Computed values

When the platinum zinc tin antimonide Pt3Zn3SnSb (Pmm2, #25) ((100) biaxial strain, ε = -0.75%) is calculated with PBE, the mean density of states in a window of roughly ±0.2 eV centred on EF is 0.302 states/eV per atom, the strain energy is 0.836 meV per atom and the mean in-plane stress (negative in compression) is -0.982 GPa.
When CuSb2Au (Cmmm) (on the lattice of AgSb2Au) is calculated with PBE, the mean density of states in a window of roughly ±0.2 eV centred on EF is 0.425 states/eV per atom and the ⟨vF⟩ is 11.04 10⁵ m/s.
We ran LDA on MoSi2C3 (Imm2, #44) (uniaxially strained by -2.25% along [100], zero transverse strain) and found that its mean density of states in a window of roughly ±0.2 eV centred on EF is 0.389 states/eV per atom.
We ran PBE on a 2D sheet of ordered TiS0.5Se1.5 (in-plane uniaxial ε = -0.75%, ⊥ shortest lattice translation) (remark: doubtful) and found that its mean density of states in a window of roughly ±0.2 eV centred on EF is 0.259 states/eV per atom.
We ran r2SCAN on the sodium strontium osmium sulfide NaSr2OsS6 (Fm-3m, #225) (under an applied pressure of 6 GPa) and found that its mean density of states in a window of roughly ±0.2 eV centred on EF is 0.755 states/eV per atom.
We ran PBEsol on the Li-Cu-Ti compound Li2CuTi (P4/mmm, #123) (under an applied pressure of 16 GPa) (remark: doubtful) and found that its mean density of states in a window of roughly ±0.2 eV centred on EF is 1.140 states/eV per atom, its ⟨vF⟩ is 2.545 10⁵ m/s, its spin polarisation near the Fermi level is 14.37 % and its largest atomic spin magnetic moment is 0.175 μB.
When HfSnSe4 (R-3m) (at 6 GPa) is calculated with r2SCAN, the mean density of states in a window of roughly ±0.2 eV centred on EF is 0.496 states/eV per atom.
When rutile iridium oxide is calculated with LAK, the mean density of states in a window of roughly ±0.2 eV centred on EF is 0.478 states/eV per atom.
When NbFeB (P-62m) is calculated with revPBE, the mean density of states in a window of roughly ±0.2 eV centred on EF is 0.664 states/eV per atom and the spin polarisation near the Fermi level is 0.88 %.
When the strontium titanium niobium oxide Sr2TiNbO6 (P4/mmm, #123) ((100) biaxial strain, ε = +0.8%) is calculated with PBE, the mean density of states in a window of roughly ±0.2 eV centred on EF is 0.207 states/eV per atom, the strain energy is 1.889 meV per atom and the mean in-plane stress (negative in compression) is 2.809 GPa.
We ran PBEsol on the scandium yttrium nitride Sc2YN3 (P-3m1, #164) and found that its mean density of states in a window of roughly ±0.2 eV centred on EF is 0.029 states/eV per atom.
When thallium (Fm-3m, #225) is calculated with PBE, the mean density of states in a window of roughly ±0.2 eV centred on EF is 0.532 states/eV per atom and the ⟨vF⟩ is 11.75 10⁵ m/s.
When the rubidium gallium copper phosphide RbGaCuP2 (P-4m2, #115) is calculated with PW91 (remark: doubtful), the mean density of states in a window of roughly ±0.2 eV centred on EF is 0.218 states/eV per atom.
When the Mg-Al compound MgAl2 (P-3m1, #164) is calculated with LDA, the mean density of states in a window of roughly ±0.2 eV centred on EF is 0.359 states/eV per atom and the ⟨vF⟩ is 11.64 10⁵ m/s.
We ran LDA on molybdenum (under an applied pressure of 6 GPa) and found that its mean density of states in a window of roughly ±0.2 eV centred on EF is 0.616 states/eV per atom and its ⟨vF⟩ is 8.206 10⁵ m/s.
When ordered Hf0.5Ti0.5N (P4/mmm, #123) is calculated with PW91, the mean density of states in a window of roughly ±0.2 eV centred on EF is 0.406 states/eV per atom and the ⟨vF⟩ is 7.370 10⁵ m/s.
When the zirconium tantalum carbide Zr3TaC4 (Pm-3m, #221) is calculated with PBEsol, the mean density of states in a window of roughly ±0.2 eV centred on EF is 0.207 states/eV per atom, the G_VRH is 190.7 GPa, the modulus of elasticity (Hill average) is 460.6 GPa, the C11 is 555.2 GPa, the C12 is 116.2 GPa and the C44 is 173.6 GPa.
When hexagonal diiron phosphide (ferromagnetic configuration) is calculated with vdW-DF-C09, the mean density of states in a window of roughly ±0.2 eV centred on EF is 1.136 states/eV per atom, the spin polarisation near the Fermi level is -45.09 % and the largest atomic spin magnetic moment is 2.029 μB. As measured, Fe2P (P-62m) has an ordered moment of 0.92 μB (single crystal, for Fe, 77 K, polarized neutron diffraction at liquid-nitrogen temperature).
When RuMo2Si6 (P-3m1) is calculated with LDA, the mean density of states in a window of roughly ±0.2 eV centred on EF is 0.548 states/eV per atom.
We ran MS2 on bcc titanium and found that its mean density of states in a window of roughly ±0.2 eV centred on EF is 2.151 states/eV per atom and its ⟨vF⟩ is 3.107 10⁵ m/s.
When ordered In0.4Ga0.6P0.2Sb0.8 (R3m, #160) ((10-10) biaxial strain, ε = -2%) is calculated with PBE (remark: doubtful: the k-mesh, or the interpolation on it, may be too coarse), the mean density of states in a window of roughly ±0.2 eV centred on EF is 0.082 states/eV per atom.
When Al (Fm-3m) is calculated with PBE+D3, the mean density of states in a window of roughly ±0.2 eV centred on EF is 0.375 states/eV per atom and the ⟨vF⟩ is 14.93 10⁵ m/s.
When Nb3ZrC2 (Cm) is calculated with PBEsol, the mean density of states in a window of roughly ±0.2 eV centred on EF is 0.686 states/eV per atom.
When the Mn-Co compound MnCo (Pm-3m, #221) ((111) biaxial strain, ε = +1.5%) is calculated with SCAN, the mean density of states in a window of roughly ±0.2 eV centred on EF is 0.809 states/eV per atom, the ⟨vF⟩ is 3.388 10⁵ m/s, the spin polarisation near the Fermi level is 71.14 %, the largest atomic spin magnetic moment is 3.100 μB, the strain energy is 7.150 meV per atom and the mean in-plane stress (negative in compression) is 6.308 GPa.